First-principles data

- monoclinic Cu$_3$Fe$_2$Co (Pm, #6), external pressure of 4 GPa: PBEsol lattice constant a 2.433 Å, lattice constant b 4.095 Å, lattice constant c 6.690 Å, density 9.089 g/cm³, mean distance to the nearest neighbour 2.431 Å, shortest distance from Fe to its first shell of neighbours 2.426 Å
- Ir2Ga5 (C2/c): r2SCAN lattice constant a 13.12 Å, lattice constant b 4.779 Å, lattice constant c 7.463 Å, density 10.73 g/cm³, mean distance to the nearest neighbour 2.510 Å, β of the conventional cell 104.1 °
- orthorhombic La$_3$TiO$_4$Cl$_5$ (Pnma, #62), under biaxial strain of -3% in the (100) plane: HSE06 lattice constant a 17.45 Å, lattice constant b 3.934 Å, lattice constant c 14.31 Å, density 4.771 g/cm³, mean distance to the nearest neighbour 2.394 Å, shortest distance from La to its first shell of neighbours 2.224 Å; vs measured: La3TiO4Cl5 (Pnma): a = 16.76, b = 4.099, c = 14.634 Å (single crystal, single-crystal structure determination, on the paper's own axes)
- hexagonal URe$_2$, +3% strain applied along the [0001] axis: r2SCAN lattice constant a 5.453 Å, lattice constant c 8.396 Å, density 18.75 g/cm³, mean distance to the nearest neighbour 2.663 Å, shortest distance from U to its first shell of neighbours 2.688 Å, longest distance from U to its first shell of neighbours 2.688 Å; vs measured: unstrained URe2 (MgZn2 type, P63/mmc): a = 5.433, c = 8.501 Å (high-temperature form, above 180 C)
- rhombohedral Zr$_2$Ti$_2$Ru$_3$N$_7$ (R3m, #160), under biaxial strain of -0.5% in the (0001) plane: r2SCAN lattice constant a 3.171 Å, lattice constant c 49.72 Å, density 7.818 g/cm³, mean distance to the nearest neighbour 2.117 Å, shortest distance from Ti to its first shell of neighbours 2.023 Å, longest distance from Ti to its first shell of neighbours 2.293 Å
- orthorhombic RuIrO$_4$ (Cmmm, #65): r2SCAN lattice constant a 6.350 Å, lattice constant b 6.360 Å, lattice constant c 3.148 Å, density 9.335 g/cm³, mean distance to the nearest neighbour 1.953 Å, shortest distance from Ru to its first shell of neighbours 1.940 Å
- scheelite-type ScVO$_4$, under biaxial strain of -1% in the (001) plane: HSE06 lattice constant a 4.800 Å, lattice constant c 10.76 Å, density 4.284 g/cm³, mean distance to the nearest neighbour 1.789 Å, shortest distance from V to its first shell of neighbours 1.713 Å, longest distance from V to its first shell of neighbours 1.713 Å; vs measured: unstrained ScVO4 (I41/amd): density = 3600 kg/m³
- orthorhombic SrCuO$_2$, +1% strain applied along the [010] axis: r2SCAN lattice constant a 3.376 Å, lattice constant b 11.41 Å, lattice constant c 5.612 Å, density 5.627 g/cm³, mean distance to the nearest neighbour 2.105 Å, shortest distance from O to its first shell of neighbours 1.936 Å; vs measured: SrCuO2 (orthorhombic, zigzag Cu-O chains, Cmcm): a = 3.574, b = 16.332, c = 3.911 Å (powder X-ray diffraction, on the paper's own axes); unstrained SrCuO2 (Cmcm): density = 5.32 g/cm³ (single crystal, X-ray density)
- tetragonal Pu (I4/mmm, #139): PBEsol (remark: doubtful) lattice constant a 2.788 Å, mean distance to the nearest neighbour 2.788 Å
- orthorhombic NaAuO$_2$ (Cmcm, #63): PBEsol lattice constant a 3.583 Å, lattice constant b 11.27 Å, lattice constant c 5.931 Å, density 6.986 g/cm³, mean distance to the nearest neighbour 2.114 Å
- orthorhombic Mg$_3$PdAu$_5$Zn$_3$ (Imm2, #44), +1.5% strain applied along the [100] axis: r2SCAN lattice constant a 4.537 Å, lattice constant b 13.50 Å, lattice constant c 6.342 Å, density 11.63 g/cm³, mean distance to the nearest neighbour 2.719 Å, shortest distance from Pd to its first shell of neighbours 2.697 Å
- CoNi3Sn2 (P-3m1), -2.4% biaxial strain in the (0001) plane: r2SCAN lattice constant a 4.120 Å, lattice constant c 5.311 Å, density 10.05 g/cm³, mean distance to the nearest neighbour 2.483 Å, shortest distance from Sn to its first shell of neighbours 2.398 Å, longest distance from Sn to its first shell of neighbours 2.793 Å